Simulation summary

With rev-vdW-DF2, we obtain for Sc2Ge2Te5 (No. 164) (+1% [1-100] uniaxial strain) a unit-cell edge length a of 4.199 angstrom, a length of lattice vector c of 17.01 angstrom, a theoretical density of 5.617 g/cm3, an average distance from each atom to its closest neighbor of 2.918 angstrom, a shortest Te–neighbor distance in the first coordination shell of 2.844 angstrom and a maximum distance from Te to its first-shell neighbors of 3.080 angstrom.
Calculations on PtH4 (No. 109) ((001) biaxial strain, ε = -2%) with DFT (PBEsol) yield a unit-cell edge length a of 5.164 angstrom, a length of lattice vector c of 5.761 angstrom, a theoretical density of 8.607 g/cm3, an average distance from each atom to its closest neighbor of 1.612 angstrom, a shortest Pt–neighbor distance in the first coordination shell of 1.562 angstrom and a maximum distance from Pt to its first-shell neighbors of 1.841 angstrom.
Calculations on TaNb2N3 (No. 38) (+1.5% [010] uniaxial strain) with DFT (PBEsol) yield a unit-cell edge length a of 2.857 angstrom, a cell length b of 2.975 angstrom, a length of lattice vector c of 15.15 angstrom, a theoretical density of 10.54 g/cm3, an average distance from each atom to its closest neighbor of 2.210 angstrom and a shortest N–neighbor distance in the first coordination shell of 2.196 angstrom.
Calculations on CoCu2Al6 (No. 139) (at a pressure of 3 GPa) with DFT-LDA yield a unit-cell edge length a of 3.945 angstrom, a length of lattice vector c of 16.94 angstrom, a theoretical density of 4.383 g/cm3, an average distance from each atom to its closest neighbor of 2.405 angstrom and a mean distance d_avg of the 8 nearest atoms from the Co site of 2.390 angstrom.
With DFT (PBEsol), we obtain for Fe3CoPtNi (No. 99) a unit-cell edge length a of 2.971 angstrom, a length of lattice vector c of 8.056 angstrom, a theoretical density of 11.22 g/cm3 and an average distance from each atom to its closest neighbor of 2.455 angstrom.
With DFT (PBE), we obtain for SiSbAsO7 (P63) (at 10 GPa) a unit-cell edge length a of 4.801 angstrom, a length of lattice vector c of 12.65 angstrom, a theoretical density of 4.428 g/cm3, an average distance from each atom to its closest neighbor of 1.743 angstrom, a shortest Si–neighbor distance in the first coordination shell of 1.758 angstrom and a maximum distance from Si to its first-shell neighbors of 1.793 angstrom.
With DFT (PBE), we obtain for half-Heusler TiPtSn a unit-cell edge length a of 6.231 angstrom, a theoretical density of 9.931 g/cm3 and an average distance from each atom to its closest neighbor of 2.698 angstrom. When TiPtSn (F-43m) is measured, a = 6.16 Å (diffraction).
With DFT (PBE), we obtain for Lu2Ni21B6 (No. 225) a unit-cell edge length a of 10.61 angstrom. Experiment gives it a = 10.632 Å (298 K).
With DFT (PBEsol), we obtain for Ba3ZrTi2O9 (Pmm2) (-1% uniaxial strain along [001]) a unit-cell edge length a of 4.061 angstrom, a cell length b of 12.06 angstrom, a length of lattice vector c of 4.086 angstrom, a theoretical density of 6.166 g/cm3, an average distance from each atom to its closest neighbor of 2.115 angstrom and a shortest Ti–neighbor distance in the first coordination shell of 1.838 angstrom.
With DFT (PBEsol), we obtain for Ti3CN2 (C2/m) (-2% biaxial strain in the (001) plane) a unit-cell edge length a of 15.24 angstrom, a cell length b of 2.936 angstrom, a length of lattice vector c of 5.231 angstrom, a theoretical density of 5.505 g/cm3, an average distance from each atom to its closest neighbor of 2.089 angstrom and a shortest C–neighbor distance in the first coordination shell of 2.084 angstrom.
With rev-vdW-DF2, we obtain for PbSn2O3 (No. 129) a unit-cell edge length a of 3.899 angstrom, a length of lattice vector c of 14.88 angstrom, a theoretical density of 7.234 g/cm3, an average distance from each atom to its closest neighbor of 2.267 angstrom, a shortest O–neighbor distance in the first coordination shell of 2.257 angstrom and a maximum distance from O to its first-shell neighbors of 2.314 angstrom.
Calculations on ABW-type CsAlSiO4 with DFT (PBEsol) yield a unit-cell edge length a of 8.987 angstrom, a cell length b of 9.376 angstrom, a length of lattice vector c of 5.407 angstrom, a theoretical density of 3.673 g/cm3 and an average distance from each atom to its closest neighbor of 1.845 angstrom. When it is measured, a = 8.875, b = 9.414, c = 5.435 Å (diffraction, on the paper's own axes).